Computed values

When a two-dimensional crystal of platinum dioxide (+1.6% biaxial strain in its plane) is calculated with HSE06@PBE, the ionization energy is 8.0 eV.
We ran DFT-HSE06 on monoclinic cesium dihydrogen phosphate (P21/m) (-3% uniaxial strain along [001]) and found that its theoretical band gap is 7.1 eV.
We ran HSEsol on SrPbTiSnO6 (I-4m2) and found that its theoretical band gap is 4.3 eV.
When CoNi3Ge2Si2 (Pm) (+1.5% uniaxial strain along [001], other dimensions held) is calculated with DFT-PBEsol, the density of states within about 0.2 eV of the Fermi level is 0.306 states/eV per atom, the energy relative to the unstrained cell is 2.126 meV/atom and the uniaxial stress, positive in tension is 3.619 GPa.
When GeSi2 (P-3m1) is calculated with revPBE, the theoretical band gap is 0.6 eV.
We ran RPBE on CrRuPt2Cd2 (R3m) (remark: doubtful) and found that its net moment is 0.3 μB/atom.
We ran DFT-r2SCAN on Li2Mn3GaO8 (R-3m) (at 12 GPa) and found that its change in volume is -6.580 %.
When Zn5S3Te2 (R3m) is calculated with DFT-HSE06, the theoretical smallest direct gap is 1.176 eV.
We ran AM05 on ordered Ge0.5Si0.5O2 (P-421m) and found that its hole mass (harmonic mean over directions) is 1.301 m_e.
We ran r2SCAN+rVV10 on InGa3Se3S (P3m1) (remark: without LO-TO splitting) and found that its top optical phonon is 311 cm-1.
Measurements on unstrained NaNO2 (Imm2) find an optical gap of 3.14 eV (293.15 K, optical absorption edge). We ran DFT-r2SCAN on ferroelectric sodium nitrite (-3.6% biaxial strain in the (100) plane, other dimensions held) and found that its theoretical band gap is 2.8 eV.
When B2 TiZn (Pm-3m) (+0.8% biaxial strain in the (001) plane) is calculated with PET-MAD-S 1.6 (machine-learned potential), the volume is 15 Å³/atom.
We ran vdW-DF-C09 on a two-dimensional crystal of HfSnS2Se2 (+0.8% biaxial strain in its plane) and found that its density of states within about 0.2 eV of the Fermi level is 0.165 states/eV per atom, its energy relative to the unstrained cell is 1.317 meV/atom and its mean in-plane stress, positive in tension is 0.646 N/m.
When cubic perovskite strontium zirconate is calculated with optB88-vdW, the mean electron mass is 0.50 m_e.
When PbCd2S3 (Cc) (Cc order) is calculated with DFT-PBE, the bulk modulus is 40 GPa.
We ran optB88-vdW on CdZrO3 (R3c) (+3% uniaxial strain along [1-100], other dimensions held) and found that its theoretical band gap is 2.5 eV.
Experiment gives LiCl (Fm-3m) a band gap of 9.5 eV (approximate, exciton absorption not clearly separated, optical absorption). We ran PBEsol+SOC on rock-salt LiCl (Fm-3m) and found that its theoretical smallest direct gap is 6.296 eV.
When LiSbTe2 (R-3m) is calculated with DFT-PBEsol, the volume is 27 Å³/atom.
When MgSn2CdS4 (Cmmm) (at 2 GPa) is calculated with DFT-PBE, the theoretical band gap is 0.0 eV.
When Co3Ni3Cd2C2 (P4mm) (+1.5% biaxial strain in the (110) plane) is calculated with DFT-PBE, the strain normal to the (110) plane is -1.313 %.
We ran GFN1-xTB (tight binding) on CoNiSi2 (Pmc21) (+3% biaxial strain in the (010) plane) and found that its energy relative to the unstrained cell is 14.42 meV/atom and its mean in-plane stress, positive in tension is 5.174 GPa.
When AgCuIn2S4 (I-4) is calculated with DFT-PBE, the volume is 23 Å³/atom.
When ordered In0.5Al0.5Sb (R3m) is calculated with DFT-r2SCAN, the longitudinal speed of sound in a polycrystal is 4.136 km/s, the transverse speed of sound in a polycrystal is 2.336 km/s and the elastic Debye temperature is 243.0 K.
We ran DFT (LDA) on Ga8Te2Se3S3 (Cm) and found that its mean electron mass is 0.14 m_e.